Computed values

rigid-ion Morse (force field) run on ZnSiO3 (Imm2) finished: V/N = 9 A^3/atom; vs measured: ZnSiO3 (C2/c): volume = 11.05 Å³/atom (diffraction)
rev-vdW-DF2 run on WMoSeTe3 (P3m1), -3% biaxial strain in the (0001) plane, other dimensions held finished: theoretical minimum vertical band gap = 0.942 eV
DFT-PBE run on GaSb3SeTe5, sheet (remark: doubtful) finished: electron affinity χ = 4.6 eV
LDA+SOC run on Al3As2Sb (Cm) finished: theoretical minimum vertical band gap = 0.989 eV
RPBE run on vacancy-ordered double perovskite caesium hexachloroplumbate(IV), +0.75% uniaxial strain along [111] finished: V/N = 36 A^3/atom; vs measured: unstrained Cs2PbCl6 (Fm-3m): volume = 31.38 Å³/atom (diffraction)
DFT (LDA) run on CdPb3Cu2O6 (P4mm) finished: density of electronic states g(E) within roughly 0.4 eV on either side of the Fermi level = 0.253 states/eV per atom
DFT-PBE run on PtNi2TeO6 (R3), -1.6% uniaxial strain along [11-20] finished: lattice parameter a = 5.348 Å, c = 14.11 Å, ρ_calc = 7.728 g cm⁻³, average distance from each atom to its closest neighbor = 2.061 Å, min. Ni–1NN distance = 2.044 Å, longest Ni–neighbour distance in the first coordination sphere = 2.154 Å
DFT-PBE run on YSc2In2N5 (Imm2) finished: lattice parameter a = 3.309 Å, lattice constant b = 4.712 Å, c = 16.45 Å, ρ_calc = 6.197 g cm⁻³, average distance from each atom to its closest neighbor = 2.301 Å, min. In–1NN distance = 2.317 Å
DFT-HSE06 run on rock-salt gallium mononitride finished: theoretical bandgap energy = 1.9 eV; vs measured: GaN (P63mc): band gap = 3.36 eV (bulk)
vdW-DF-cx run on HfZrN (Cmmm), +2% uniaxial strain along [010] finished: density of electronic states g(E) within roughly 0.2 eV on either side of the Fermi level = 0.478 states/eV per atom, strain energy = 5.585 meV per atom, axial stress under uniaxial loading (tensile positive) = 5.738 GPa
DFT-PBE run on CaZrIr6Si4 (P6/mmm), at 6 GPa finished: ΔV/V = -2.709 %
DFT-r2SCAN run on Sr3HfTi2O9 (P4/mmm) finished: theoretical bandgap energy = 2.2 eV
DFT-PBE run on Al3PAs2 (P3m1) finished: harmonic mean of the directional hole effective masses = 0.262 m₀
DFT-r2SCAN run on CdTe (P6222) finished: V/N = 32 A^3/atom; vs measured: CdTe (F-43m): volume = 34.01 Å³/atom (diffraction)
DFT-PBEsol run on SnW3O8 (R-3) finished: V/N = 11 A^3/atom
DFT-PBE run on LiAlCl4 (P-42c) finished: lowest zone-center optical phonon frequency (negative if imaginary) = 40.16 cm-1